1. Al₂Ta (P6₂22, #180), under an applied pressure of 16 GPa: AM05 volume per atom 14.9 Å³ per atom
2. Ag₆AlBi (Pmm2, #25): MACE-MPA-0 (machine-learned potential) volume per atom 19.4 Å³ per atom
3. CuAu-ordered Ga2SbAs (P-4m2), +1.6% biaxial strain in the (110) plane: MACE-MPA-0 (machine-learned potential) volume per atom 27.1 Å³ per atom
4. AgCuAu2Sn2 (Cmcm), +1.2% biaxial strain in the (001) plane: DFT-PBEsol volume per atom 19.0 Å³ per atom
5. ordered CuIn₀.₅Al₀.₅O₂ (C2/m, #12), under biaxial strain of +1% in the (001) plane: DFT-r2SCAN volume per atom 11.9 Å³ per atom
6. Co₂Fe₅ (Fmmm, #69): MACE-MPA-0 (machine-learned potential) volume per atom 11.7 Å³ per atom
7. AuSbSe₂ (P3m1, #156): DFT-r2SCAN volume per atom 29.6 Å³ per atom
8. elemental selenium (P3₁21, #152), under biaxial strain of +1% in the (0001) plane: r2SCAN+D3(BJ) (remark: doubtful: it relaxed to a cell whose proportions differ from the given one's by over 8%) volume per atom 27.2 Å³ per atom [expt.: unstrained Se (P3221): volume = 27.10 Å³/atom (diffraction)]